| crystal | space group | system | experimental value | method | volume per atom [Å³/atom] |
|---|---|---|---|---|---|
| MnS2 | R-3m, #166 | biaxial ε_∥ = +1.2%, (0001) plane | unstrained MnS2 (Pa-3): volume = 18.76 Å³/atom (diffraction) | rVV10 | 20 |
| MgCdPd3Si | R3m, #160 | under uniaxial strain of +1.6% in the [1-100] direction | - | DFT (PBEsol) | 16 |
| CdAs2 | I4122 | -1.6% uniaxial strain along [001] | - | DFT (PBEsol) | 24 |
| 15R-ZnS | - | - | volume = 19.85 Å³/atom (15-layer polytype, diffraction) | Stillinger-Weber (force field) | 20 |
| In6As2PSb3 | C2/m | - | - | DFT (r2SCAN) | 25 |
| ZnGaAlS2O2 | C2 | - | - | r2SCAN+D3(BJ) | 16 |
| Ta2GeC | P6_3/mmc, #194 | - | - | DFT (PBEsol) | 14 |
| CuIn | P63/mmc | -3% uniaxial strain along [1-100] | - | MACE-MPA-0 (machine-learned potential) | 19 |
| ordered Zr0.5Ti1.5Ta | P4/mmm, #123 | - | - | HSE03 | 19 |
| GaAl2P3 | I-4m2, #119 | biaxial ε_∥ = +1%, (001) plane | - | DFT (r2SCAN) | 21 |
| BaCdCO3F2 | P6_3/m, #176 | - | - | r2SCAN+D4 | 13 |
| MgPt2Al | I4/mmm, #139 | - | - | DFT (r2SCAN) | 15 |
| β-MoSi2 | - | biaxial ε_∥ = -1.2%, (10-10) plane | unstrained MoSi2 (I4/mmm): volume = 13.42 Å³/atom (diffraction) | DFT (PBEsol) | 13 |
| FrBiBr6 | R-3 | +1.5% biaxial strain in the (11-20) plane | - | DFT (PBEsol) | 36 |
| spinel CdIn2O4 | - | biaxial ε_∥ = +2.4%, (111) plane | unstrained CdIn2O4 (Fd-3m): volume = 13.75 Å³/atom (diffraction) | r2SCAN+rVV10 | 14 |
| Mo3S5Te | Cm, #8 | - | - | r2SCAN+D3(BJ) | 19 |
| Cu2ZnSiS4 | Pc | -2% uniaxial strain along [100] | unstrained Cu2ZnSiS4 (Pmn21): volume = 18.26 Å³/atom (296 K, diffraction) | hybrid DFT (HSE06) | 18 |
| Ge3S5Te | P31m, #157 | - | - | DFT (LDA) | 20 |
| BaCaO2 | P4/mmm | - | - | SCAN+rVV10 | 18 |
| In3P2As | Cm, #8 | - | - | GFN1-xTB (tight binding) | 27 |
| CaAuCu | Imm2, #44 | - | - | DFT (r2SCAN) | 20 |
| tetragonal SrRuO3 | I4/mcm, #140 | biaxial ε_∥ = +1%, (110) plane | unstrained SrRuO3 (Pnma): volume = 12.08 Å³/atom (diffraction) | DFT (PBEsol) | 12 |
| MnPt5 | Cmmm | - | - | HSE03 | 15 |
| Mo4C | I4_1/amd, #141 | - | - | DFT (r2SCAN) | 14 |